* fergusonite YNbO<sub>4</sub>(110) surface, 4.8-Å-thick slab: HSE06@PBE calculated lowest direct band-gap energy E<sub>dir</sub> 5.860 eV; vs measured: bulk YNbO4 (monoclinic fergusonite, C2/c): band gap = 4.55 eV (powder, UV-vis diffuse reflectance)
* hexagonal CsMgCl<sub>3</sub>(11-20) surface [P6<sub>3</sub>/mmc, No. 194], 7.5-Å-thick slab: DFT-PBEsol calculated lowest direct band-gap energy E<sub>dir</sub> 5.246 eV; vs measured: bulk CsMgCl3 (P63/mmc): band gap = 8.5 eV
* CsCNS [Pnma], (100) surface, 7.9 Å film: PBE0@PBE calculated lowest direct band-gap energy E<sub>dir</sub> 5.820 eV
* ordered AlP<sub>0.5</sub>Sb<sub>0.5</sub>(11-20) surface [R3m, No. 160], 4.1-Å-thick slab: HSE06@PBE calculated lowest direct band-gap energy E<sub>dir</sub> 2.603 eV